Calculated properties

BaZrN2 [P4/nmm], (100) surface, 6.2 Å film; HSE12s; theoretical smallest valence-to-conduction band gap at the same k-point: 1.781 eV; vs experimental value: bulk BaZrN2 (P4/nmm): smallest direct gap 1.99 eV (298 K, diffuse reflectance)
MgCd2Se3 (10-10) surface [P-3m1, trigonal], 3.4 Å film; TASK; theoretical smallest valence-to-conduction band gap at the same k-point: 1.915 eV
AuNbS3 [P2_1/m, monoclinic], nanosheet, 1 layer; HSE06+D3; theoretical smallest valence-to-conduction band gap at the same k-point: 1.015 eV
perovskite YScO3; HSE06 hybrid DFT; theoretical smallest valence-to-conduction band gap at the same k-point: 6.373 eV
ordered GaP0.5As0.5 [Pca2_1, orthorhombic]; r2SCAN meta-GGA; theoretical smallest valence-to-conduction band gap at the same k-point: 0.273 eV; vs experimental value: GaP0.5As0.5 (alloy, F-43m): smallest direct gap 2.04 eV (polycrystal, 1e+17 carriers per cm³, 300 K, electroreflectance)
Pb4SnS2Se3 (010) surface [Cm, monoclinic], 8.5 Å film; HSE06 hybrid DFT; theoretical smallest valence-to-conduction band gap at the same k-point: 1.666 eV
KAuI4 [P21/c], (001) surface, 20.3 Å film; HISS; theoretical smallest valence-to-conduction band gap at the same k-point: 1.551 eV
Ca3SiO4Br2 (110) surface [P-1, triclinic], 8.8 Å film; GAM; theoretical smallest valence-to-conduction band gap at the same k-point: 3.413 eV
La2ReO5 [I4/m, tetragonal]; vdW-DF2; theoretical smallest valence-to-conduction band gap at the same k-point: 1.042 eV
laurionite-type SrHOI (010) surface, 10.5 Å film; HSE12+SOC; theoretical smallest valence-to-conduction band gap at the same k-point: 4.410 eV
CoTeBr [C2/m, monoclinic], nanosheet, 2 layers; N12-SX; theoretical smallest valence-to-conduction band gap at the same k-point: 1.928 eV
Ba2CaWO6 (010) surface [C2/m, monoclinic], 11.8 Å film; r2SCAN meta-GGA; theoretical smallest valence-to-conduction band gap at the same k-point: 3.218 eV; vs experimental value: bulk Ba2CaWO6 (I4/m): optical gap 3.6 eV (at room temperature, from the onset of optical absorption)
Al2CS (110) surface [I-42d, tetragonal], 10.6 Å film; HSE06 hybrid DFT; theoretical smallest valence-to-conduction band gap at the same k-point: 2.220 eV
SrSnS2 (010) surface [Cm, monoclinic], 8.8 Å film; GGA-PBEsol; theoretical smallest valence-to-conduction band gap at the same k-point: 0.681 eV
AuTlS2 (100) surface [P4/mbm, tetragonal], 11.1 Å film; HISS+SOC; theoretical smallest valence-to-conduction band gap at the same k-point: 1.686 eV
ordered MoSe1.5Te0.5 [P2/m, monoclinic], nanosheet, 2 layers; HSE12s; theoretical smallest valence-to-conduction band gap at the same k-point: 1.671 eV; vs experimental value: MoSe1.5Te0.5 (alloy, P63/mmc): optical gap 1.42 eV (1 layer, photoluminescence peak)
NaAcPo2 (11-20) surface [R-3m, rhombohedral], 7.2 Å film; HSE06 hybrid DFT; theoretical smallest valence-to-conduction band gap at the same k-point: 1.329 eV
Cs2Rb2HgBi2 [R-3m, rhombohedral]; HSE06 hybrid DFT; theoretical smallest valence-to-conduction band gap at the same k-point: 0.995 eV
In3AsSSe2 (100) surface [Pmn2_1, orthorhombic], 8.2 Å film; HSE06 hybrid DFT; theoretical smallest valence-to-conduction band gap at the same k-point: 1.949 eV
ScPbIO6 (11-20) surface [P312, trigonal], 10.7 Å film; HSE06 hybrid DFT; theoretical smallest valence-to-conduction band gap at the same k-point: 3.499 eV
ZrGeSSe3 [Cmc2_1, orthorhombic], nanosheet, 2 layers; r2SCAN+D3(BJ); theoretical smallest valence-to-conduction band gap at the same k-point: 1.156 eV
BaMgO2 [Pnma, orthorhombic]; HSE06 hybrid DFT; theoretical smallest valence-to-conduction band gap at the same k-point: 4.854 eV
ScSb5Se6Te3 [Cm], sheet, 1 layer; r2SCAN+D3(BJ); theoretical smallest valence-to-conduction band gap at the same k-point: 1.191 eV
PdSe6I2 [P-1]; EV93; theoretical smallest valence-to-conduction band gap at the same k-point: 0.976 eV